Simulation summary

hexagonal lanthanum bromide, (0001) biaxial strain, ε = +2.4% | GW (G0W0 from PBE) | theoretical E_gap 5.97 eV [expt.: unstrained LaBr3 (P63/m): band gap 5.9 eV]
ordered CuGa0.5Al0.5O2 [#10], lattice fixed to that of Cu2InAlO4 | HSE03 | theoretical E_gap 2.19 eV [expt.: unstrained CuGa0.5Al0.5O2 (alloy, R-3m): band gap 2.84 eV (optical absorption)]
NaLa2FeO6 [R-3] | r2SCAN | theoretical E_gap 1.29 eV
gallium selenide [#194], (11-20) biaxial strain, ε∥ = +3%, ε⊥ = 0 | LDA | theoretical E_gap 0.00 eV [expt.: unstrained GaSe (ε): band gap 2.0 eV (298 K, direct)]
cubic HfO2 [Fm-3m] | PBE | theoretical E_gap 3.82 eV [expt.: HfO2 (phase not stated): band gap 5.6 eV (approximate, gate dielectric)]
Mn2AsBr [P3m1] | rVV10 | theoretical E_gap 0.00 eV
Ga2AlB2N5 [#44], (001) biaxial strain, ε∥ = -3.6%, ε⊥ = 0 | LDA | theoretical E_gap 2.67 eV
Cd3In2GeO8 [Cm], -1% biaxial strain in the (001) plane | PBEsol | theoretical E_gap 0.36 eV
Ba2TiSnO6 [P4/mmm], -1% biaxial strain in the (110) plane | LDA | theoretical E_gap 1.85 eV
K2NaCl3 [P-3m1] | HSE06@PBE | theoretical E_gap 6.25 eV
Al2TaSbO8 [#8] | PBE0@PBE | theoretical E_gap 5.44 eV
Sc4AlGaN6 [#5] | PBEsol | theoretical E_gap 0.67 eV
fcc tantalum | PBEsol | theoretical E_gap 0.00 eV [expt.: Ta (Im-3m): band gap 0 eV (a metal, no gap)]
MoReS2Se2 [#156] | SCAN | theoretical E_gap 0.00 eV
InGa3Al2N6 [P3m1] | PBE0@PBE | theoretical E_gap 2.84 eV
silver nitrate [#160] | PBE0@PBE | theoretical E_gap 4.32 eV
B2 cobalt aluminide [#221], pressurized to 6 GPa | PBEsol | theoretical E_gap 0.00 eV [expt.: CoAl (Pm-3m) at ambient pressure: band gap 0 eV (metallic, no gap)]
Sb2Te3, sheet, -1.6% uniaxial strain along a shortest lattice vector | WC | theoretical E_gap 0.67 eV
Ca2PbCl6 [#164] | HSE06 | theoretical E_gap 5.12 eV
In2CTe [#160], (0001) biaxial strain, ε = +2% | PBE+D4 | theoretical E_gap 0.00 eV
alpha-CsSnI3 [Pm-3m] | r2SCAN | theoretical E_gap 0.51 eV
ScCd2 [#227], lattice fixed to that of ScAl2 | r2SCAN | theoretical E_gap 0.00 eV
2H-aluminum nitride, pressurized to 10 GPa | HSE06 | theoretical E_gap 5.98 eV [expt.: AlN (wurtzite, P63mc) at ambient pressure: band gap 6.2 eV (300 K, direct)]
ordered Ga0.5Al0.5N [#156], P3m1 atomic arrangement with 50% mixed pairs | HSE06@PBE | theoretical E_gap 4.22 eV
InGaAlN3 [#44] | PBE | theoretical E_gap 1.13 eV
TiCrN2 [P4/mmm], +2.4% biaxial strain in the (110) plane, other dimensions held | r²SCAN+rVV10 | theoretical E_gap 0.00 eV
C [Fd-3m] | HSE06 | theoretical E_gap 5.31 eV [expt.: band gap 5.4 eV (diamond, 298 K)]
ScInGa2O6 [#156], (0001) biaxial strain, ε = -0.5% | r²SCAN0 | theoretical E_gap 4.83 eV
GeSi2 [#156], (11-20) biaxial strain, ε = -1.6% | GW (G0W0 from PBE) | theoretical E_gap 0.74 eV
hexagonal diamond silicon [#194] | HSE06 | theoretical E_gap 1.33 eV [expt.: band gap 1.2 eV (4-layer polytype, optical transmission)]
ScPb2NbO6 [#25] | HSE03 | theoretical E_gap 3.24 eV [expt.: ScPb2NbO6 (alloy, Pm-3m): band gap 3.2 eV (optical absorption edge)]
hexagonal indium nitride, -0.5% strain applied along the [0001] axis | HSEsol | theoretical E_gap 0.71 eV [expt.: unstrained InN (P63mc): band gap 0.7 eV (photoluminescence)]